Within SevenNet-l3i5 (machine-learned potential), Al₂O₃ in No. 148 is found to have a volume per atom of 9 Å³/atom. When Al2O3 (R-3c) is measured, the volume is 8.47 Å³/atom (diffraction).

The (111) surface plane of B32 LiZn (17.8 Å film) was studied in revPBE (remark: doubtful: it includes the strain energy of another functional's geometry), where its surface energy equals 0.8 J/m².

Within DFT (PBEsol), YScAs₂ in No. 123 is found to have a density of electronic states g(E) within roughly 0.2 eV on either side of the Fermi level of 0.122 states/eV per atom.

A neutral Hᵢ center in Zr₃GeO₈ in No. 65 (24-atom cell, from the pure elements) was studied in DFT (r2SCAN), where its E_f equals 1.2 eV.

N substituting for O (site 2 of 2) in CdZnSiO4 in I212121 (1 in 16) was studied in SevenNet-0+D3(BJ) (machine-learned potential), where its substitution energy E_sub equals 4.6 eV.

Within DFT (r2SCAN), a Bi(Sn) center in rock salt SnSe (6.25% Bi) is found to have a theoretical HOMO-LUMO energy gap ΔEHL of 0.000 eV.

The (110) surface plane of TiWSi₄ in No. 22 (4.0 Å film) was studied in DFT (PBE), where its vacuum work function equals 4.3 eV.

Within SevenNet-0 (machine-learned potential), Ti₂AlGaO₆ in No. 146 is found to have a volume per atom of 10 Å³/atom.